Simulation summary

* RhMoTe₄ (Pmn2₁): r2SCAN+D4 V/N 25.9 Å³/atom
* ordered In₀.₂Al₀.₈N (P2₁): r²SCAN V/N 11.3 Å³/atom
* Mg₂Hf₄TiNbN₈ (I4/mmm): r²SCAN V/N 10.9 Å³/atom
* delafossite LuAgO2 (R-3m): r²SCAN V/N 15.6 Å³/atom
* BeSiB₂ (I4₁/amd): r²SCAN V/N 9.2 Å³/atom
* Li₂FeTiO₄ (Imma): r2SCAN+U V/N 9.3 Å³/atom
* La₃O₄Cl (I4̄m2), no spin: r²SCAN V/N 21.1 Å³/atom
* Mn₃N (Pmma): r²SCAN V/N 12.2 Å³/atom
* Nb3Co2Si (Fd-3m): r²SCAN V/N 14.4 Å³/atom
* NiAuZn (P4mm): r2SCAN+rVV10 V/N 13.5 Å³/atom
* Tl₄WTeO₁₂ (P321): r2SCAN+rVV10 V/N 13.2 Å³/atom
* fluorite EuF₂: r²SCAN V/N 16.3 Å³/atom; vs experiment: volume = 16.23 Å³/atom (diffraction)
* Li₂Ca₆Mg₃ZrS₁₂ (C2): r2SCAN+rVV10 V/N 22.0 Å³/atom
* CuMg23Cd7InO32 (Cm): r2SCANh V/N 12.7 Å³/atom
* Al₃H₄F₅ (C2/c): HSE06 V/N 10.5 Å³/atom
* Sr2CoUO6 (P21/c): r2SCAN+U V/N 13.8 Å³/atom
* Ag₂CdSiS₄ (P2₁): r²SCAN V/N 22.3 Å³/atom
* Mg₉In₁₄GeS₃₂ (Cmm2): r²SCAN V/N 22.3 Å³/atom
* Hg3CdS4 (I-42m): r2SCANh V/N 25.7 Å³/atom
* CsRb5Mg5Br2Cl14 (Cmc21): r2SCAN+rVV10 V/N 27.4 Å³/atom
* Ti6C5Sb (P63/mmc): r²SCAN V/N 11.6 Å³/atom
* SrNb₂O₄ (Pmmn): r²SCAN V/N 13.4 Å³/atom
* Ca₃La₂Ni₇ (P3̄m1): r2SCAN+rVV10 V/N 17.2 Å³/atom
* CaNi₄Al (Cmmm): PBEsol V/N 13.8 Å³/atom